r2SCAN+rVV10 gives a (010) slab of orthorhombic GdO(NO$_{3}$) [Aem2] a semilocal ionisation energy of 7.66 eV and a semilocal electron affinity of 4.31 eV.
DFT (r2SCAN) predicts that the (10-1) surface of V9Fe3Ga4 [Pm] has a surface energy of 2.3 J/m2.
DFT (r2SCAN) predicts that trigonal ScPt$_{2}$In$_{2}$ [P$\bar{3}$m1] has a formation energy of -0.9 eV/atom.
r2SCAN+D4 predicts that rhombohedral Ac$_{4}$N$_{3}$ [R$\bar{3}$m] has a net magnetic moment of 0.0 μB/atom.
DFT (r2SCAN) predicts that cubic V$_{3}$Cr$_{3}$C [Fd$\bar{3}$m] has a density of 6.65 g/cm³, an energy above competing phases of 154 meV/atom, a cohesive energy of 4.68 eV/atom and a states at Fermi level of 0.24 per eV per atom.
DFT (r2SCAN) predicts that the tetragonal KAg$_{3}$Cu$_{4}$Al$_{8}$Te$_{16}$ (100) surface [I$\bar{4}$] has a surface energy of 0.4 J/m2.
DFT (r2SCAN) predicts that the trigonal CaCe$_{2}$P$_{3}$ (10$\bar{1}$2) surface [P$\bar{3}$m1] has an adsorption energy of whole NH3 in r2SCAN of -0.84 eV.
DFT (r2SCAN) predicts that the tetragonal ordered CdTe$_{0.25}$Se$_{0.75}$ (001) surface [I$\bar{4}$2m] has a surface energy of 0.4 J/m2.
r2SCAN+rVV10 gives the hexagonal Y$_{4}$AlN$_{3}$ (10$\bar{1}$2) surface [P6$_{3}$/mmc] a work function of 2.9 eV.
the study of adsorption in HSE06 (starting from r2SCAN's structures) gives the orthorhombic Cu$_{6}$InGe (001) surface [Pmm2] (remark: on one of two sides that nearly tie) an adsorption energy of COOH by HSE06 of -0.32 eV, an adsorption energy of COOH less that of HCOO by HSE06 of 0.771 eV and an adsorption energy of HCOO by HSE06 of -1.09 eV.
DFT (r2SCAN) gives the hexagonal Zr$_{4}$SiC$_{3}$ (10$\bar{1}$0) surface [P6$_{3}$/mmc] a surface energy of 1.9 J/m2.
DFT (r2SCAN) gives orthorhombic Ba$_{5}$PbBi$_{2}$ [Cmcm] a density of 5.91 g/cm³, an energy above competing phases of 9 meV/atom, a cohesive energy of 3.20 eV/atom and a states at Fermi level of 0.04 per eV per atom.
rev-vdW-DF2 gives orthorhombic La$_{3}$Zn$_{11}$ [Immm] a net magnetic moment of 0.0 μB/atom.
DFT (r2SCAN) gives rhombohedral Hg$_{13}$Cd$_{2}$ [R$\bar{3}$m] a density of 11.60 g/cm³, a cohesive energy of 0.51 eV/atom and a states at Fermi level of 0.34 per eV per atom.
hybrid DFT (HSE06) gives rhombohedral Ba$_{3}$Lu$_{4}$O$_{9}$ [R3] a calculated least direct gap of 5.00 eV. Experiment gives it a band gap of 5.64 eV (powder, diffuse reflectance).
r2SCAN+U predicts that triclinic Li$_{12}$Fe$_{4}$TaO$_{3}$(HPO$_{4}$)$_{3}$(PO$_{4}$)$_{4}$(OH) [P1] has a volume of 10 Å³/atom.
hybrid DFT (HSE06) predicts that tetragonal AgCuCdSiTe$_{4}$ [I$\bar{4}$] has a calculated band gap of 1.5 eV.
DFT (r2SCAN) predicts that Cs2SnTe5 [I4/mcm] has a formation energy of -0.7 eV/atom.
r2SCAN+rVV10 predicts that rhombohedral KNdTe$_{2}$ [R$\bar{3}$m] (remark: 4f moments left out) has a net magnetic moment of 0.0 μB/atom.
r2SCAN+U predicts that monoclinic Ni$_{7}$MnTa$_{16}$O$_{48}$ [C2/m] has a bulk modulus of 208 GPa.
r2SCAN+rVV10 gives the columbite-type CdNb$_{2}$O$_{6}$ (010) surface a surface energy of 1.1 J/m2.
DFT (r2SCAN) predicts that SrPt5 [P6/mmm] has a shear modulus of 76 GPa and a Young's modulus of 199 GPa.
DFT (r2SCAN) predicts that the hexagonal Bi$_{3}$Cd$_{5}$O$_{12}$ (21$\bar{3}$0) surface [P$\bar{6}$2m] (remark: perhaps lowered by a distortion) has a surface energy of 0.8 J/m2.
the study of doping limits (r2SCAN, against HSE06's band edges) predicts that monoclinic CsYGeS$_{4}$ [P2$_{1}$] has a n-type doping limit below the conduction-band bottom of 0.684 eV.